Computed values

| Formula | Space group | System | measured | Theory | Remark | Result |
|---|---|---|---|---|---|---|
| S2 Sn1 Ta1 | P6_3/mmc, hexagonal | -1% biaxial strain parallel to (0001) | - | r2SCAN | - | lattice strain Δd/d0 of the (0001) planes 0.274 % |
| Mn2SeTe | P2/m | - | - | rSCAN | - | highest spin moment of any atom 4.269 μ_B |
| Ba2 Hf1 O4 | I4/mmm, tetragonal | - | - | PBEsol | - | average nearest-neighbor distance ⟨dNN⟩ 2.243 Å; lattice parameter along the a axis 4.144 Å; length of lattice vector c 13.44 Å; ⟨dNN⟩ (Hf site, 6-fold coordination) 2.079 Å |
| Mg1 P2 Ru1 | R3m, rhombohedral | - | - | r2SCAN | - | heat of formation -0.18 eV atom⁻¹ |
| Bi1 O4 Sb1 | P-4m2, tetragonal | under 5 GPa pressure | - | PBEsol | - | lattice parameter along the a axis 3.622 Å; length of lattice vector c 5.629 Å; D_calc 8.877 g cm⁻³; average nearest-neighbor distance ⟨dNN⟩ 2.172 Å; shortest interatomic distance involving Bi 2.273 Å |
| pyrite-type SiAs2 | - | - | SiAs2 (Pbam): formation enthalpy -11.1 kJ/mol (298 K, direct synthesis drop calorimetry) | PET-OMAD-S (machine-learned potential) | - | heat of formation -0.01 eV atom⁻¹ |
| TaNb2CN2 | Immm | - | - | PBE | - | DOS within ~0.2 eV of EF 0.424 states/eV per atom |
| Br1 Cl1 Co1 | - | nanosheet, biaxially strained in plane by +1% | - | PBEsol | - | WF 5.88 eV |
| Mo1 S2 Se2 W1 | P-6m2, hexagonal | +1% [1-100] uniaxial strain | Mo1 S2 Se2 W1 (alloy, P63/mmc): optical gap 1.74 eV (nanostructure, UV-Vis absorbance) | GLLB-SC | - | computed minimum direct band gap 0.675 eV |
| La1 Na1 O6 Ti2 | P4/mmm, tetragonal | - | - | MACE-MPA-0 (machine-learned potential) | - | volume 12.0 Å^3/atom |
| Au | Fm-3m | +0.8% biaxial strain in the (001) plane | unstrained Au (Fm-3m): volume 16.96 Å³/atom (diffraction) | PET-OMAD-S (machine-learned potential) | - | volume 17.0 Å^3/atom |
| WSSe | - | sheet, +1.6% biaxial strain in its plane | - | PBEsol | doubtful | ionization energy 5.24 eV |